monoclinic hydrogen trititanate (C2/m) by DFT-LDA => atomic volume 11 Å³/atom; vs measured: volume 11.31 Å³/atom (300 K, diffraction)
trigonal dichromium nitride (P-31m) by optB88-vdW => spin moment per Cr atom 0.91 Bohr magnetons
Pb2NbO2(SeO3)2Cl (P21) by HSE => calculated Eg (direct) 3.79 eV
double perovskite lanthanum magnesium titanate by HSE06+D3 => atomic volume 12 Å³/atom; vs measured: volume 12.10 Å³/atom (diffraction)
Er2CdS4 (Fd-3m) by optB86b-vdW => lattice parameter along the a axis 11.127 Å; vs measured: a = 11.19 Å (spinel)
Ce2O3 (P-3m1) by GGA-PBE => heat of formation -3.3 eV/atom; vs measured: formation enthalpy -3.757 eV/atom (powder, 298.15 K, solution calorimetry in HCl)
CsDyZnTe3 (Cmcm), on the r2SCAN+rVV10 structure by PBE0 (remark: 4f levels left out) => calculated band gap Eg 2.7 eV; vs measured: band gap 2.12 eV (orthorhombic, approximate)
triclinic K2Mn(SO4)2·2H2O (P-1) by r2SCAN+rVV10 => heat of formation -1.7 eV/atom; vs measured: K2Mn(SO4)2(H2O)2 (phase not stated): formation enthalpy -743.7 kcal/mol (298 K)
orthorhombic barium zinc oxysulfide (Cmcm) by DFT-LDA => atomic volume 18 Å³/atom; vs measured: volume 19.47 Å³/atom (240 K, diffraction)
monoclinic CuO (C2/c) by rVV10 => atomic volume 11 Å³/atom; vs measured: volume 10.11 Å³/atom (diffraction)
double perovskite Cs2NaFeCl6 (Fm-3m) by PBE0 (remark: the highest polar mode's) => Γ-point TO mode frequency 247 cm⁻¹
cubic gadolinium hexaboride (Pm-3m) by r2SCANh => calculated band gap Eg 0.0 eV
Heusler Ni2TiAl by LAK => atomic volume 13 Å³/atom
cubic Cr3Ir (Pm-3n) by BLYP => lattice parameter along the a axis 4.741 Å; vs measured: a = 4.685 Å (experimental value quoted from ICSD 102780)
β-manganese sulfide by PBE0 => calculated Eg (direct) 4.23 eV
zircon lutetium orthovanadate by r²SCAN => ω_max(Γ) with LO-TO splitting 972 cm⁻¹